DFT results

orthorhombic VFeCoPd (Pmmm, no. 47) / PBEsol (remark: doubtful) / D_calc: 9.391 g/cm³ / average nearest-neighbor distance: 2.564 Å / cell length a: 3.595 Å / unit cell dimension b: 3.657 Å / lattice constant c: 3.660 Å / avg. NN distance at the Pd site (12 neighbors): 2.572 Å
monoclinic BaSrGe₄ (P2/m, no. 10) / r2SCAN / near-Fermi-level density of states (DOS, window half-width ≈ 0.2 eV): 0.086 states/eV per atom
Be2Zn3S5 (R3m), +1.2% uniaxial strain along [0001] / r2SCAN / computed Eg^dir: 3.267 eV
Mg2Pd5Ag3Au2 (Cm), at 2.5 GPa / WC / computed band gap: 0.00 eV
monoclinic BaSe₆ (C2/c, no. 15) / HSE06 / computed Eg^dir: 0.605 eV
Ruddlesden-Popper Sr₂FeO₄, spins up-up-down-down / LDA+U / total magnetic moment per atom: 0.00 Bohr magnetons per atom
tetragonal Ta₂Ru₄CoNi (P4/mmm, no. 123), -3% uniaxial strain along [001] / HSEsol / near-Fermi-level density of states (DOS, window half-width ≈ 0.2 eV): 0.630 states/eV per atom
RbBe4P3 (R-3m) / r2SCAN / D_calc: 2.741 g/cm³ / average nearest-neighbor distance: 2.286 Å / cell length a: 3.673 Å / lattice constant c: 33.35 Å / average distance from the Be site to the atoms in its nearest-neighbour shell: 2.216 Å
rhombohedral CdRhCl₆ (R-3, no. 148) / r2SCAN / near-Fermi-level density of states (DOS, window half-width ≈ 0.2 eV): 0.765 states/eV per atom
SrTlO6Br (P312) / r2SCAN / Hill-averaged shear modulus GH: 34.53 GPa / VRH Young's modulus: 91.33 GPa / elastic constant C11: 176.7 GPa / elastic constant C12: 107.9 GPa / elastic constant C13: 46.50 GPa / elastic constant C33: 92.40 GPa
rhombohedral Sb₂B₂N₃P (R3m, no. 160) / r2SCAN+rVV10 (remark: doubtful: the average over energy may be far from the value at the Fermi level itself, and can even change the other way) / near-Fermi-level density of states (DOS, window half-width ≈ 0.2 eV): 0.250 states/eV per atom
tetragonal TiPt₂Ni (I4/mmm, no. 139) / BEEF-vdW / formation energy from the elements: -0.73 eV atom⁻¹
trigonal HgO (P3₂21, no. 154), -0.75% biaxial strain in the (10-10) plane / r2SCAN+D3(BJ) / volume: 16.1 Å³ per atom [lab value: unstrained HgO (Imm2): volume 16.13 Å³/atom (diffraction)]
triclinic InSbS₃Se (P1, no. 1) / PET-OMat-S (machine-learned potential) / formation energy from the elements: -0.23 eV atom⁻¹
monoclinic Ti₂W₅ (C2/m, no. 12) / r2SCAN / near-Fermi-level density of states (DOS, window half-width ≈ 0.2 eV): 0.771 states/eV per atom
Ir5Ru7 (P3m1) / AM05 (remark: doubtful: it includes the strain energy of another functional's geometry) / formation energy from the elements: -0.03 eV atom⁻¹
tetragonal SbH₄Br (P4/nmm, no. 129) / EV93 / computed band gap: 3.63 eV
LaTaO4 (Cmc21), -3% uniaxial strain along [100] / SevenNet-0+D3(BJ) (machine-learned potential) / volume: 13.6 Å³ per atom [lab value: unstrained LaTaO4 (Cmc21): volume 13.61 Å³/atom (diffraction)]
HfZr2SiO8 (Pmmn) / PBEsol / volume: 11.3 Å³ per atom
Hf2TiS5Se (P3m1) / r2SCAN+D3(BJ) / computed Eg^dir: 0.277 eV
tetragonal Ba₂CdN₂ (I4/mmm, no. 139), +1% uniaxial strain along [110] / r2SCAN (remark: doubtful) / shortest Ba–neighbor distance in the first coordination shell: 2.599 Å / longest Ba–X distance (X = first-shell neighbor): 2.599 Å
Sc2Se2Te (Immm), +1% biaxial strain in the (001) plane, other dimensions held / LDA (remark: doubtful) / CBM effective mass: 0.41 m_0
trigonal CaZrSeO₆ (P312, no. 149), -0.8% biaxial strain in the (11-20) plane / PET-OMAD-S+D3(BJ) (machine-learned potential) / energy relative to the unstrained structure: 0.762 meV/atom / mean in-plane normal stress in the tension-positive convention: -1.277 GPa
C5H10N2Te2 (C2/c), at 6 GPa / r2SCAN+D4 / computed band gap: 1.18 eV
trigonal SbS (P-3m1, no. 164), +1% biaxial strain in the (0001) plane, other dimensions held / vdW-DF3-opt2 / energy relative to the unstrained structure: 1.890 meV/atom / mean in-plane normal stress in the tension-positive convention: 1.189 GPa
Au2GaSe3 (Cc), on the lattice of Au2GaTe3 / PBEsol / average nearest-neighbor distance: 2.503 Å / avg. NN distance at the Se site (4 neighbors): 2.718 Å
tetragonal MnNi₁₂Ag₃ (P4/mmm, no. 123) / PBEsol / volume: 11.6 Å³ per atom
trigonal CsPdAu₃C₆N₆ (P312, no. 149) / vdW-DF2 (remark: doubtful: it includes the strain energy of another functional's geometry) / formation energy from the elements: 0.10 eV atom⁻¹
monoclinic PdV₂Se₆ (C2/m, no. 12) / r2SCAN+D3(BJ) / volume: 19.8 Å³ per atom
tetragonal TaNbTe₈ (P422, no. 89) / PET-OMat-S (machine-learned potential) / volume: 30.0 Å³ per atom
monoclinic InSbTe₃ (Cm, no. 8) / vdW-DF2 (remark: doubtful: it includes the strain energy of another functional's geometry) / relative energy E_rel (reference: Cmc21 ordering): 2.128 meV/atom
Hg4SSe2Te (R3m), -0.75% biaxial strain in the (10-10) plane / Stillinger-Weber (force field) / volume: 28.4 Å³ per atom